Calculated properties

AgCo (space group R-3m)
functional: PBE
density: 9.516 g/cm³
mean NN distance: 2.711 Å
cell length a: 2.711 Å
c lattice constant: 13.72 Å
mean bond length between the Ag site and its 12 nearest neighbours: 2.741 Å

Sn2PtS3Se3 (space group Cm), +2.4% biaxial strain in the (001) plane
functional: rVV10
strain energy: 9.786 meV per atom
mean in-plane stress σ_∥ (positive = tensile): 2.676 GPa

rock-salt EuTe (space group Fm-3m)
functional: PBEsol
maximum atom-resolved spin moment: 7.034 μB
observed: ordered moment 6.94 μB (NaCl type, for Eu, extrapolated to 0 K)

GeO6Si2 (space group C2, #5)
functional: PBE0@PBE
calculated direct gap E_g,dir: 7.465 eV

Hf2N7Ti5 (space group C2/m, #12), C2/m order with 43% unlike pairs
functional: PBE
enthalpy of formation: -1.81 eV atom⁻¹

CrN4Nb3 (space group Imm2, #44), -0.5% biaxial strain in the (010) plane
functional: PBEsol
volume: 9.9 A^3/atom

marshite (CuI), at 8 GPa
functional: GW (G0W0 from PBE)
calculated direct gap E_g,dir: 2.105 eV
observed: CuI (zincblende, F-43m) at ambient pressure: band gap 3.1 eV

Ta3Ge4Si2 (space group C2)
functional: LAK
D(E) averaged from about 0.2 eV below to about 0.2 eV above E_F: 0.347 states/eV per atom

As3Mn2Rh2Sb (space group Pm, #6)
functional: vdW-DF2
calculated E_g: 0.00 eV

In2SeS (space group P-3m1)
functional: GW (G0W0 from PBEsol)
calculated E_g: 1.15 eV

CrMn2GaN (space group P4/mmm), -2% biaxial strain in the (001) plane
functional: LDA
D(E) averaged from about 0.2 eV below to about 0.2 eV above E_F: 0.947 states/eV per atom
degree of spin polarisation around E_F: 10.74 %
maximum atom-resolved spin moment: 0.865 μB
strain energy: 16.26 meV per atom
mean in-plane stress σ_∥ (positive = tensile): -13.44 GPa

Al2GaInP4 (space group Pm, #6), +2.25% shear strain between [001] and [100]
functional: LDA
strain energy: 1.181 meV per atom
shear stress σ_s: 0.798 GPa

Co3Cu2Ni3 (space group Pmm2, #25), +2% biaxial strain in the (100) plane
functional: PBEsol
volume: 10.9 A^3/atom

WVO4 (space group P-6m2)
functional: PBE+D3(BJ)
volume: 11.0 A^3/atom

In3Ga4P7 (space group R3m)
functional: PBEsol
cell length a: 3.976 Å
c lattice constant: 68.50 Å
density: 4.464 g/cm³
mean NN distance: 2.400 Å

O2Sn (space group P-3m1, #164)
functional: r²SCAN+D3(BJ)
calculated E_g: 2.71 eV
observed: O2Sn (tetragonal, P42/mnm): band gap 3.6 eV

ordered K0.5Li0.5Te (space group P63/mmc, #194)
functional: HSE06
calculated E_g: 0.75 eV

HgMg3S2Se2 (space group Pmm2)
functional: LDA
electron effective mass m*: 0.17 m_e

CaF2-type Al2Pt
functional: PET-MAD-S 1.6 (machine-learned potential)
volume: 17.2 A^3/atom
observed: volume 17.20 Å³/atom (diffraction)

ordered Zn0.5Hg0.5I2 (space group P-4m2, #115), -2.4% uniaxial strain along [100]
functional: PBE+D3(BJ)
strain energy: 2.239 meV per atom
applied uniaxial stress (σ > 0 for tension): -0.808 GPa

Se2TeZn3 (space group Imm2, #44)
functional: LDA
volume: 23.6 A^3/atom

InN4Sc2Y (space group I4/mmm, #139), +2.25% shear strain between [110] and [001]
functional: PBEsol
electron effective mass m*: 0.30 m_e

hexagonal Mg2Ni, +2.4% biaxial strain in the (10-10) plane
functional: PET-OMAD-S (machine-learned potential)
volume: 17.2 A^3/atom
observed: unstrained Mg2Ni (P6222): volume 17.25 Å³/atom (diffraction)

HgS2TeZn2 (space group P3m1, #156)
functional: PBEsol
remark: without LO-TO splitting
top zone-centre optical mode: 308 1/cm